SrAgAs in P63/mmc | HSE06 | calculated smallest valence-to-conduction band gap at the same k-point: 0.329 eV | Voigt–Reuss–Hill shear modulus: 34.14 GPa | Young's modulus E in the Hill approximation: 84.22 GPa | ΔE relative to P-6m2: -53.71 meV/atom | VRH Poisson's ratio: 0.233 | v_L (polycrystal): 4.054 km s⁻¹
wurtzite zinc polonide, under biaxial strain of +2% in the (0001) plane | HSE06 | calculated smallest valence-to-conduction band gap at the same k-point: 0.325 eV | strain-induced change in total energy: 6.203 meV/atom | average in-plane stress (σ_xx + σ_yy)/2 (tensile > 0): 1.844 GPa
Ga4Al3InAs6Sb2 in Cm | r²SCANh | calculated smallest valence-to-conduction band gap at the same k-point: 1.067 eV
diantimony trioxide in P6_3mc | GLLB-SC | calculated smallest valence-to-conduction band gap at the same k-point: 1.922 eV [measured: Sb2O3 (orthorhombic, Pccn): optical gap 3.3 eV]
Ta3NbO10 in Cm, under biaxial strain of -1.6% in the (001) plane | GW (G₀W₀@r²SCAN) | calculated smallest valence-to-conduction band gap at the same k-point: 4.017 eV
C6H4S4 in P-1, at 0.5 GPa | GW (G₀W₀@r²SCAN) | calculated smallest valence-to-conduction band gap at the same k-point: 3.535 eV
C2H2N2O in Pnma, at 2 GPa | PBEsol+D4 | calculated smallest valence-to-conduction band gap at the same k-point: 3.574 eV
ZnGeIn2O5 in P3m1 | r²SCAN+rVV10 | calculated smallest valence-to-conduction band gap at the same k-point: 1.297 eV
Ga4Al3Sb4As3 in Imm2 | HSE12 | calculated smallest valence-to-conduction band gap at the same k-point: 1.409 eV
C14H9I in Pnma, at 1.5 GPa | rVV10 | calculated smallest valence-to-conduction band gap at the same k-point: 2.366 eV
r-boron monosulfide | rev-vdW-DF2 | calculated smallest valence-to-conduction band gap at the same k-point: 3.171 eV
Cs3K2AgSb2 in R-3m, under biaxial strain of -1.2% in the (10-10) plane | evGW0@PBEsol | calculated smallest valence-to-conduction band gap at the same k-point: 2.250 eV
LaClAt2 in R3m, under biaxial strain of +2% in the (0001) plane | HSE06+D3 | calculated smallest valence-to-conduction band gap at the same k-point: 2.942 eV | hole effective mass m_h* harmonically averaged over directions: 0.537 m₀
indium(II) sulfide in Pnnm, strained +1.12% in shear between [010] and [100] | r²SCANh | calculated smallest valence-to-conduction band gap at the same k-point: 2.667 eV | median ħω of optical transitions: 5.298 eV [measured: unstrained InS (orthorhombic, Pnnm): smallest direct gap 2.58 eV (single crystal, 10 K, optical absorption)]
Cs2AuBi in Cmcm | SG4 | calculated smallest valence-to-conduction band gap at the same k-point: 0.919 eV
C2H6Hg2O6S2 in C2/c, at 1.5 GPa | HSE06+D3(BJ) | calculated smallest valence-to-conduction band gap at the same k-point: 4.338 eV | hole effective mass m_h* harmonically averaged over directions: 1.076 m₀